| Formula | Symmetry | Functional | V/N [Å^3/atom] | observed |
|---|---|---|---|---|
| lithium orthoniobate | I-43m, cubic | r2SCAN+rVV10 | 9 | volume 9.30 Å³/atom (295 K, diffraction) |
| lithium lutetium fluoride | P-42c, tetragonal | r²SCAN | 11 | - |
| scheelite-type cesium perrhenate | - | PBE0 | 22 | - |
| SrHgB2O5 | P-1, triclinic | r²SCAN | 14 | - |